DFT results

r2SCAN+D3(BJ) gives Sb substituting for Bi in BiSF in Pnma (1 in 8) a cell length a of 6.717 Å, a b lattice parameter of 3.912 Å, a length of lattice vector c of 8.556 Å, an average of the 6 shortest interatomic distances from the doping site of 2.637 Å and a change in cell volume per atom of 0.139 %. r2SCAN meta-GGA gives Hf replacing Y (site 1 of 2) in LaY$_4$In$_5$ in P4/mmm (1-in-16 replacement) a cell length a of 3.743 Å, a length of lattice vector c of 19.29 Å, an average of the 8 shortest interatomic distances from the doping site of 3.111 Å and a change in cell volume per atom of -1.100 %. r2SCAN meta-GGA predicts that Zn replacing Cu in CoAg$_2$Cu in Cm (1-in-9 replacement) has a cell length a of 4.764 Å, a b lattice parameter of 2.737 Å, a length of lattice vector c of 9.097 Å, an average of the 12 shortest interatomic distances from the doping site of 2.720 Å and a change in cell volume per atom of 0.975 %. r2SCAN meta-GGA predicts that ordered In$_{0.75}$Al$_{0.25}$P$_{0.75}$As$_{0.25}$ in R3m has a cell length a of 4.134 Å and a length of lattice vector c of 81.11 Å. r2SCAN meta-GGA gives LaPtBN in P4/nmm a cell length a of 3.837 Å, a length of lattice vector c of 7.868 Å, a ρ$_{calc}$ of 10.29 g/cm³, a ⟨d$_{NN}$⟩ of 1.926 Å and a min. internuclear distance of 1.439 Å. In the lab, it shows a = 3.824 Å. DFT (PBEsol) predicts that N replacing O (site 5 of 5) in Cs$_2$Bi$_2$O$_5$ in P1 (N doping level: 20%) has a cell length a of 6.025 Å, a b lattice parameter of 6.282 Å, a length of lattice vector c of 7.271 Å, an average of the 2 shortest interatomic distances from the doping site of 2.148 Å and a change in cell volume per atom of 1.224 %. DFT (PBEsol) predicts that L12-ordered CrPt$_3$ has a cell length a of 3.862 Å, a ρ$_{calc}$ of 18.38 g/cm³, a ⟨d$_{NN}$⟩ of 2.731 Å and a min. internuclear distance of 2.731 Å. Measurements on CrPt3 (Pm-3m) find a = 3.874 Å (quoted Cr-Cr distance along the cube edge). r2SCAN meta-GGA gives P replacing N in inverse perovskite Sc$_3$InN (1-in-8 replacement) a cell length a of 4.509 Å, an average of the 6 shortest interatomic distances from the doping site of 2.410 Å and a change in cell volume per atom of 3.719 %. r2SCAN meta-GGA predicts that SrCa$_2$YSe$_4$ in P2/m has a cell length a of 7.284 Å, a b lattice parameter of 4.195 Å and a length of lattice vector c of 7.326 Å. r2SCAN meta-GGA predicts that Al substituting for Mg (next to 4 Ag and 2 Mg) in Sr2Mg3Ag2 in C2/m (1 in 12) has a cell length a of 11.53 Å, a b lattice parameter of 4.568 Å, a length of lattice vector c of 8.084 Å, an average of the 6 shortest interatomic distances from the doping site of 2.847 Å and a change in cell volume per atom of -1.171 %. r2SCAN meta-GGA predicts that In8As5Sb3 in Pm has a cell length a of 6.270 Å, a b lattice parameter of 4.438 Å and a length of lattice vector c of 17.77 Å. r2SCAN meta-GGA predicts that Cl replacing F in CrNiF$_6$ in R-3 (1-in-24 replacement) has a cell length a of 4.978 Å, a length of lattice vector c of 13.27 Å, an average of the 2 shortest interatomic distances from the doping site of 2.204 Å and a change in cell volume per atom of 4.213 %. DFT (PBEsol) predicts that a thin (010)-oriented layer of Ni$_5$Al (approximately 11 Å thick, {110} in cubic notation) has a cell length a of 3.524 Å, a b lattice parameter of 4.931 Å, a ⟨d$_{NN}$⟩ of 2.415 Å and a separation of the outermost nuclei along the surface normal of 9.711 Å. r2SCAN meta-GGA predicts that In substituting for Ge in YTaGe in P4/nmm (1 in 8) has a cell length a of 4.052 Å, a length of lattice vector c of 7.849 Å, an average of the 9 shortest interatomic distances from the doping site of 2.988 Å and a change in cell volume per atom of 1.877 %. r2SCAN meta-GGA predicts that NbVC in Pnma has a cell length a of 10.59 Å, a b lattice parameter of 2.978 Å, a length of lattice vector c of 4.761 Å, a ρ$_{calc}$ of 6.893 g/cm³, a ⟨d$_{NN}$⟩ of 2.073 Å and a min. internuclear distance of 2.029 Å. r2SCAN meta-GGA predicts that Sc$_3$CoGa$_3$Sn$_2$ in P-62m has a cell length a of 6.976 Å, a length of lattice vector c of 4.045 Å, a ρ$_{calc}$ of 6.237 g/cm³, a ⟨d$_{NN}$⟩ of 2.615 Å and a min. internuclear distance of 2.548 Å. r2SCAN meta-GGA predicts that Ti$_3$Ir$_2$Pd in P4/mmm has a cell length a of 2.900 Å, a length of lattice vector c of 10.77 Å, a ρ$_{calc}$ of 11.64 g/cm³, a ⟨d$_{NN}$⟩ of 2.705 Å and a min. internuclear distance of 2.684 Å. r2SCAN meta-GGA gives NbPt$_{12}$Al$_3$ in P4/mmm a cell length a of 3.917 Å and a length of lattice vector c of 15.62 Å. r2SCAN meta-GGA predicts that Ag replacing Sr in Sr$_2$Cu$_3$O$_5$ in Cmmm (1-in-8 replacement) has a cell length a of 3.889 Å, a b lattice parameter of 19.25 Å, a length of lattice vector c of 3.486 Å, an average of the 8 shortest interatomic distances from the doping site of 2.679 Å and a change in cell volume per atom of -0.760 %. r2SCAN meta-GGA gives La replacing Ti in C15 TiCo$_2$ (1-in-8 replacement) a cell length a of 6.674 Å, an average of the 16 shortest interatomic distances from the doping site of 2.929 Å and a change in cell volume per atom of 4.444 %. r2SCAN meta-GGA predicts that Ti replacing Hf in HfSe in I4$_1$md (1-in-18 replacement) has a cell length a of 3.544 Å, a length of lattice vector c of 12.26 Å, an average of the 6 shortest interatomic distances from the doping site of 2.670 Å and a change in cell volume per atom of -0.542 %. r2SCAN meta-GGA gives In replacing Mg in MgGa$_2$Se$_2$Te$_2$ in C2 (1-in-5 replacement) a cell length a of 8.492 Å, a b lattice parameter of 11.20 Å, a length of lattice vector c of 5.985 Å, an average of the 4 shortest interatomic distances from the doping site of 2.844 Å and a change in cell volume per atom of 1.388 %. r2SCAN meta-GGA gives Hf replacing La (next to 8 Ag and 6 La) in La$_5$Ag$_3$ in P4/mmm (1-in-20 replacement) a cell length a of 3.755 Å, a length of lattice vector c of 16.71 Å, an average of the 14 shortest interatomic distances from the doping site of 3.316 Å and a change in cell volume per atom of -1.549 %. DFT (PBEsol) predicts that SrSiO3 in Pm-3m has a cell length a of 3.652 Å. r2SCAN meta-GGA predicts that LaIr2Ge2 in P4/nmm has a cell length a of 4.288 Å, a length of lattice vector c of 10.18 Å, a ρ$_{calc}$ of 11.86 g/cm³, a ⟨d$_{NN}$⟩ of 2.650 Å and an average distance from Ge to its 4 nearest neighbors of 2.505 Å. Experimentally, it has a = 4.273, c = 10.134 Å (CaBe2Ge2 type). r2SCAN meta-GGA predicts that F replacing C in CV$_2$ in P-3m1 (1-in-9 replacement) has a cell length a of 2.887 Å, a length of lattice vector c of 4.506 Å, an average of the 6 shortest interatomic distances from the doping site of 2.159 Å and a change in cell volume per atom of 0.804 %. r2SCAN meta-GGA gives Ba$_2$CaF$_6$ in Immm a cell length a of 4.217 Å, a b lattice parameter of 5.993 Å, a length of lattice vector c of 12.50 Å, a ρ$_{calc}$ of 4.508 g/cm³, a ⟨d$_{NN}$⟩ of 2.462 Å and a min. internuclear distance of 2.380 Å. r2SCAN meta-GGA predicts that Cd replacing Cu in Ba$_3$Sc$_2$Cu$_2$O$_5$S$_2$ in I4/mmm (1-in-4 replacement) has a cell length a of 4.165 Å, a length of lattice vector c of 27.84 Å, an average of the 4 shortest interatomic distances from the doping site of 2.698 Å and a change in cell volume per atom of 3.545 %. r2SCAN meta-GGA gives P substituting for As in ScPd4As2 in P42/mnm (1 in 8) a cell length a of 7.711 Å, a length of lattice vector c of 3.917 Å, an average of the 6 shortest interatomic distances from the doping site of 2.341 Å and a change in cell volume per atom of -0.199 %. r2SCAN meta-GGA gives Hf$_4$AuGeN$_2$ in P-6m2 a cell length a of 3.240 Å and a length of lattice vector c of 13.64 Å. r2SCAN meta-GGA predicts that As replacing Se in BeCu$_2$GeSe$_4$ in I-42m (1-in-16 replacement) has a cell length a of 5.366 Å, a length of lattice vector c of 11.26 Å, an average of the 4 shortest interatomic distances from the doping site of 2.322 Å and a change in cell volume per atom of -0.159 %. r2SCAN meta-GGA gives Fe replacing Al (site 3 of 3) in Co$_5$NiAl$_6$ in P2/m (1-in-18 replacement) (remark: doubtful) a cell length a of 6.334 Å, a b lattice parameter of 2.837 Å, a length of lattice vector c of 8.041 Å, an average of the 8 shortest interatomic distances from the doping site of 2.444 Å and a change in cell volume per atom of 1.050 %.